{"compound": "monoclinic MgBe2Se3", "space_group": "No. 9", "method": "HSE06", "volume [Å³/atom]": 19.8}
{"compound": "Aurivillius-phase strontium bismuth tantalate", "space_group": "No. 36", "method": "r2SCAN+rVV10", "volume [Å³/atom]": 13.6, "expt.": "volume 13.65 Å³/atom (diffraction)"}
{"compound": "double perovskite tricalcium tungstate", "method": "r2SCAN+rVV10", "volume [Å³/atom]": 12.7, "expt.": "volume 12.91 Å³/atom (diffraction)"}
{"compound": "SbPO4", "space_group": "P21/c", "method": "vdW-DF-cx", "volume [Å³/atom]": 13.4}
{"compound": "CsCl-type barium sulfide", "method": "r2SCAN", "volume [Å³/atom]": 28.6, "expt.": "BaS (Fm-3m): volume 32.58 Å³/atom (diffraction)"}
{"compound": "monoclinic Rb2PaF7", "space_group": "No. 15", "method": "r2SCAN", "volume [Å³/atom]": 16.6, "expt.": "volume 16.35 Å³/atom (100 K, diffraction)"}
{"compound": "rhombohedral K4ZnBi2", "space_group": "No. 166", "method": "r2SCAN+rVV10", "volume [Å³/atom]": 43.7, "expt.": "K4ZnBi2 (C2221): volume 40.82 Å³/atom (293 K, diffraction)"}
{"compound": "tetragonal LaHfRh", "space_group": "No. 129", "method": "r2SCAN+rVV10", "volume [Å³/atom]": 24.0}
{"compound": "Ag2Au3Ga", "space_group": "C2/c", "method": "r2SCAN", "volume [Å³/atom]": 17.3}
{"compound": "Y2InS", "space_group": "P63/mmc", "method": "r2SCAN", "volume [Å³/atom]": 25.2}
{"compound": "hexagonal V4AlGeC2", "space_group": "No. 187", "method": "r2SCAN", "volume [Å³/atom]": 11.8}
{"compound": "monoclinic Sc2Ti2O7", "space_group": "No. 12", "method": "PBEsol", "volume [Å³/atom]": 12.9}
{"compound": "hexagonal Au2Al2Sn", "space_group": "No. 194", "method": "r2SCAN", "volume [Å³/atom]": 19.9}
{"compound": "orthorhombic yttrium borate (YBO3)", "space_group": "No. 63", "method": "r2SCAN", "volume [Å³/atom]": 10.9, "expt.": "volume 10.89 Å³/atom (diffraction)"}
{"compound": "tetragonal VMo4Si3", "space_group": "No. 140", "method": "r2SCAN", "volume [Å³/atom]": 13.9}
{"compound": "TaRu3", "space_group": "P-6m2", "method": "r2SCAN", "volume [Å³/atom]": 14.6}
{"compound": "rhombohedral AlVO3", "space_group": "No. 148", "method": "r2SCAN+U", "volume [Å³/atom]": 9.3}
{"compound": "cubic TiMn", "space_group": "No. 221", "method": "revTPSS", "volume [Å³/atom]": 13.0}
{"compound": "D019 WIr3", "space_group": "No. 194", "method": "r2SCAN", "volume [Å³/atom]": 14.4, "expt.": "volume 14.35 Å³/atom (diffraction)"}
{"compound": "monoclinic Nd5V2O12", "space_group": "No. 12", "method": "r2SCAN", "volume [Å³/atom]": 14.1}
{"compound": "CuZn2V2O8", "space_group": "P-1", "method": "r2SCAN+U", "volume [Å³/atom]": 12.2}
{"compound": "orthorhombic LiMg6Ga", "space_group": "No. 38", "method": "r2SCAN", "volume [Å³/atom]": 20.7}
{"compound": "monoclinic BaAs2O6", "space_group": "No. 15", "method": "r2SCAN", "volume [Å³/atom]": 14.3}
{"compound": "beta′-molybdenum trioxide", "method": "r2SCAN+U", "volume [Å³/atom]": 13.4, "expt.": "volume 13.18 Å³/atom (diffraction)"}
{"compound": "rhombohedral HfBi2H", "space_group": "No. 160", "method": "optB86b-vdW", "volume [Å³/atom]": 22.0}
{"compound": "monoclinic Sr4Nb25O40", "space_group": "No. 10", "method": "r2SCAN", "volume [Å³/atom]": 12.8}
{"compound": "trigonal Ta2NiS4", "space_group": "No. 164", "method": "r2SCAN+rVV10", "volume [Å³/atom]": 16.5}
{"compound": "monoclinic Cu2NiSiO5", "space_group": "No. 15", "method": "r2SCAN+U", "volume [Å³/atom]": 10.5}
{"compound": "monoclinic barium tetrafluoroborate (Ba(BF4)2)", "space_group": "No. 12", "method": "r2SCAN+rVV10", "volume [Å³/atom]": 12.3, "expt.": "volume 12.61 Å³/atom (200 K, diffraction)"}
{"compound": "rhombohedral Ca3MoO6", "space_group": "No. 148", "method": "r2SCAN", "volume [Å³/atom]": 13.8}
{"compound": "hexagonal YMgIn", "space_group": "No. 189", "method": "r2SCAN", "volume [Å³/atom]": 25.4}
{"compound": "monoclinic Y6P5", "space_group": "No. 12", "method": "r2SCAN+rVV10", "volume [Å³/atom]": 24.3}